Calculated properties

Compound; Space group; Case; experimental value; Theory; Remark; Result
orthorhombic LaYPt2; Amm2; substitutional Ca on the La site (Ca_La), 1 in 6; -; HSE06; -; substitution energy 0.69 eV
trigonal Nb2Sn2S7Se; P3m1; neutral S-on-Sn antisite defect (S_Sn) (site 2 of 2), 36-atom cell, from the pure elements; -; HSE06+D3(BJ); doubtful: it includes the strain energy of another functional's geometry; energy of formation 3.33 eV
hexagonal Ba3As2P; P-62m; neutral P vacancy (V_P), 36-atom cell, from the pure elements; -; optB88-vdW; doubtful: it includes the strain energy of another functional's geometry; energy of formation 2.05 eV
orthorhombic lanthanum tantalate (LaTaO4); Cmc21; (110) face, 11.4 Å film; -; r2SCAN; -; computed lowest direct bandgap 4.506 eV
orthorhombic Fe2AgS3; Cmce; substitutional Zn on the Ag site (Zn_Ag), 1 in 4; -; PBEsol+DMFT; -; "largest persistent d-electron local moment in the paramagnet 1.153 μ_B; maximum instantaneous local moment of a d shell 2.116 μ_B"
(100)-oriented tetragonal Ir5Co4 surface; I4/mmm; 7.8 Å film; -; r2SCAN+rVV10; not the ground state; workfunction 4.70 eV
ordered InTe0.5S0.5; -; substitutional F on the S site (F_S) in a sheet, 1 in 9; -; HSE12; -; "computed maximum gap around the Fermi energy 1.105 eV; total magnetization of the cell 1 μ_B; largest single-site spin moment (m_max) 0.039 μ_B"
(110)-oriented cubic MoCoGa surface; F-43m; 9.8 Å film; -; WC; -; workfunction 4.50 eV
wolframite-type nickel molybdate; -; -; NiMoO4 (C2/m): ordered moment 1.62 μB (for Ni, 1.5 K, neutron powder diffraction); PBEsol; not the ground state; largest single-site spin moment (m_max) 1.476 μ_B
triclinic TiAgF6; P-1; neutral Cu in an interstitial position (Cu_i), 32-atom cell; -; HSE06; doubtful; "computed maximum gap around the Fermi energy 2.001 eV; total magnetization of the cell 1 μ_B"
(11-20)-oriented hexagonal Nb2CP surface; P63/mmc; 8.2 Å film; -; PBEsol; -; computed energy band gap 0.00 eV
monoclinic scandium(III) telluride (Sc2Te3); C2/m; (010) face, 6.1 Å film; -; HSEsol; -; computed energy band gap 1.41 eV